First-principles data

CdTeMoO6, 2D sheet, uniaxially strained in-plane by +3%, normal to a shortest lattice vector, remaining dimensions unchanged; PBEsol; calculated direct band gap: 3.271 eV
Au2ZnO4 in #141; HSE06; calculated direct band gap: 3.194 eV
MgZnO2 in #156, +2% (0001) biaxial strain, out-of-plane dimension fixed; HSE06@PBE; calculated direct band gap: 3.334 eV [observed: MgZnO2 (alloy, P63mc): band gap = 4.5 eV (film)]
K3CO3F in #167, -1% equibiaxial strain in (10-10); HSE06@PBE; calculated direct band gap: 5.723 eV
K2SnGeCl6 in #123; HSE06+D3(BJ); calculated direct band gap: 0.462 eV
elpasolite Cs2KInF6 in #225, +4.5% [110]/[001] shear strain; PBEsol; calculated direct band gap: 5.739 eV
TiSi2GeO8 in #2, at 12 GPa; PBEsol; calculated direct band gap: 1.743 eV
rhombohedral potassium niobate, at 6 GPa; PBE; calculated direct band gap: 2.768 eV
Al2PAs in #160; HSE06; calculated direct band gap: 3.013 eV
GeSi3 in #26; HSE06; calculated direct band gap: 1.001 eV
hafnium oxide (HfO2) in #137, at 8 GPa; PBE; calculated direct band gap: 4.796 eV [observed: HfO2 (phase not stated) at ambient pressure: smallest direct gap = 5.9 eV]
SnPtSe4, 2D sheet; PBE0@PBE; calculated direct band gap: 2.504 eV
KNbSe3 in #160, at 4.5 GPa; r²SCAN (remark: doubtful: the gap is so narrow that the bands may be crossed or inverted); calculated direct band gap: 0.830 eV
Ge4S3Se5 in #5, +2% (001) biaxial strain, out-of-plane dimension fixed; r²SCAN; calculated direct band gap: 2.223 eV
Ge2Sc2Te5 in P-3m1, +1% uniaxial strain along [1-100]; optB86b-vdW; calculated direct band gap: 0.804 eV
ScSbO4 in #65, +3.6% [001]/[010] shear strain; mBJ; calculated direct band gap: 2.959 eV
tantalum pentoxide (Ta2O5) in #8, [001] axis strained uniaxially by +4.5%; PBEsol; calculated direct band gap: 2.919 eV [observed: unstrained Ta2O5 (Amm2): band gap = 4.0 eV (powder, diffuse reflectance)]
Sc2Al3BN6 in Cm; LDA; calculated direct band gap: 3.007 eV
Ba2TiSnO6 in #25; PBE; calculated direct band gap: 2.178 eV
half-Heusler TiPtGe in #216; HSE06; calculated direct band gap: 2.513 eV
In4P3As in #115; AM05; calculated direct band gap: 0.378 eV
InSbCl3I3 in #143; HSE06@PBE; calculated direct band gap: 2.887 eV
In5S5Cl in #11, +2.25% (001) biaxial strain, out-of-plane dimension fixed; HSE06@PBE; calculated direct band gap: 2.087 eV
SiCO4 in P2, +3% biaxial strain in the (001) plane; r²SCAN; calculated direct band gap: 6.941 eV
Zn2AsI in #160; GW (G₀W₀@PBEsol); calculated direct band gap: 1.045 eV
bismuth oxyselenide (Bi2O2Se) in #139, [001] axis strained uniaxially by -0.8%; HSE06@PBE; calculated direct band gap: 2.217 eV
Cu2InGaO4 in #164, [0001] axis strained uniaxially by +1.5%; GW (G₀W₀@PBE); calculated direct band gap: 2.129 eV
ZrTi3O8 in C222, +1.2% shear strain between [100] and [010]; PBEsol (remark: doubtful: the cells may differ in a second way, such as a distortion that only some of them made, so their differences needn't come from the stated change); calculated direct band gap: 2.214 eV
Mg3HgSTe3 in #25, [100] axis strained uniaxially by +1%; PBE0+D3(BJ)-ATM; calculated direct band gap: 2.638 eV
Pb2HfTiO6 in #99; GW (G₀W₀@PBE); calculated direct band gap: 3.538 eV
Li2TaNbO6 in R3, +3% shear strain between [1-100] and [11-20]; PBE; calculated direct band gap: 3.430 eV
CdAl2HfO6 in P-3m1, +3% biaxial strain in the (0001) plane; GW (G₀W₀@PBE); calculated direct band gap: 3.317 eV